Simulation summary

Pb3CGe2 (#156) was studied in PET-OMat-S (machine-learned potential), where its C44 equals 18.05 GPa.
2H-indium(III) arsenide was studied in PBEsol, where its C44 equals 21.43 GPa, its Poisson's ratio (Hill) equals 0.302, its Vickers hardness (empirical model) equals 3.919 GPa, its longitudinal acoustic velocity (polycrystalline average) equals 4.034 km s⁻¹, its polycrystalline shear wave velocity equals 2.150 km s⁻¹ and its θ_D from elastic constants equals 235.3 K. When InAs (F-43m) is measured, the Poisson's ratio is 0.3, the Knoop hardness is 3.8 GPa, the longitudinal speed of sound is 4.2 km/s and the transverse speed of sound is 2.35 km/s. When InAs (sphalerite, F-43m) is measured, the Debye temperature is 249 K (0 K).
Within SevenNet-l3i5+D3(BJ) (machine-learned potential), LiBiO2 (R-3m) (remark: doubtful: the cell is unstable against strain in DFT) is found to have a C44 of 25.61 GPa.
Within GFN1-xTB (tight binding), SnSi5 (#156) (lattice parameters set to GeSi5 values) is found to have a C44 of 25.38 GPa, a Poisson's ratio (Hill) of 0.353, a longitudinal acoustic velocity (polycrystalline average) of 6.701 km s⁻¹, a polycrystalline shear wave velocity of 3.195 km s⁻¹ and a θ_D from elastic constants of 379.9 K.
Ca2Zn3Si (R-3m) was studied in PET-OMAD-S (machine-learned potential), where its C44 equals 34.07 GPa.
Within PET-MAD-S 1.6 (machine-learned potential), InBNAs (R3m) is found to have a C44 of 31.58 GPa.
CuAu-type InGaAs2 was studied in PBE, where its C44 equals 39.65 GPa.
Within PET-OMAD-S+D3(BJ) (machine-learned potential), Al4Te2SeS (#156) is found to have a C44 of 15.48 GPa and a Poisson's ratio (Hill) of 0.234.